monoclinic AlIn3N6Sc2 in Cm, (001) in-plane biaxial strain of -3.6% by PBE -> cell volume per atom 11.5 Å³ per atom
Ba3HfZr2O9 in Cmmm by PBEsol -> cell volume per atom 14.6 Å³ per atom
TaSiGe2 in P-4m2 by PBEsol -> cell volume per atom 23.0 Å³ per atom
tetragonal Cu2Se2Tl in I4/mmm by r²SCAN -> cell volume per atom 21.3 Å³ per atom
cubic CuO2 in Fd-3m by PBE -> cell volume per atom 11.8 Å³ per atom [lab value: CuO2 (Fmmm): volume 18.93 Å³/atom (diffraction)]
SrAl2ZrO6 in P4/mmm by PBEsol -> cell volume per atom 10.0 Å³ per atom
rhombohedral CMoSiTa in R3m by r²SCAN -> cell volume per atom 13.6 Å³ per atom
monoclinic HfSe4Zr in Pc by MACE-MPA-0 (machine-learned potential) -> cell volume per atom 23.2 Å³ per atom
Ge11Si in Cm, -0.5% biaxial strain in the (010) plane by PBEsol -> cell volume per atom 22.5 Å³ per atom
monoclinic AlB6Sb7 in Cm, +2.4% axial strain in the [100] direction by PET-OMAD-S+D3(BJ) (machine-learned potential) -> cell volume per atom 18.8 Å³ per atom
Co5Pd3Si2Ge2 in Pmm2 by PBE -> cell volume per atom 12.6 Å³ per atom
Fe2RhNi5 in Pmmm by SevenNet-0 (machine-learned potential) -> cell volume per atom 11.5 Å³ per atom
Cs4SeS4 in P-43m, +3% biaxial strain in the (111) plane by PBEsol -> cell volume per atom 37.9 Å³ per atom
PtSbSe3 in C2/m by rev-vdW-DF2 -> cell volume per atom 23.0 Å³ per atom
WMo5 in C2/m, +1% biaxial strain in the (100) plane by PBEsol -> cell volume per atom 15.6 Å³ per atom
tetragonal Ge5Si4Sn in I-4m2, (001) in-plane biaxial strain of -3.6% by GFN1-xTB (tight binding) -> cell volume per atom 23.1 Å³ per atom
orthorhombic AuInO in Cmme, at a pressure of 3 GPa by PET-OMat-S (machine-learned potential) -> cell volume per atom 20.2 Å³ per atom
TiO2-II in Pbcn, -0.5% uniaxial strain along [001] by GFN1-xTB (tight binding) -> cell volume per atom 9.1 Å³ per atom [lab value: unstrained TiO2 (P42/mnm): volume 10.41 Å³/atom (diffraction)]
theta-NTa in P-6m2, (0001) in-plane biaxial strain of -1.5% by PBE -> cell volume per atom 10.5 Å³ per atom [lab value: unstrained NTa (P-6m2): volume 10.78 Å³/atom (diffraction)]
monoclinic I2P2SnTi in Pm by rev-vdW-DF2 -> cell volume per atom 28.2 Å³ per atom
monoclinic Al6As6GaSb in Cm by AM05 -> cell volume per atom 24.1 Å³ per atom
MoB-type BW, -4.5% axial strain in the [001] direction by PET-OMAD-S (machine-learned potential) -> cell volume per atom 10.1 Å³ per atom [lab value: unstrained BW (I41/amd): volume 10.27 Å³/atom (diffraction)]
cubic C2CdMgSc6 in Fm-3m, (001) in-plane biaxial strain of +3% by PBE -> cell volume per atom 20.0 Å³ per atom
rhombohedral As2Cu3K3 in R-3m by SevenNet-0 (machine-learned potential) -> cell volume per atom 25.2 Å³ per atom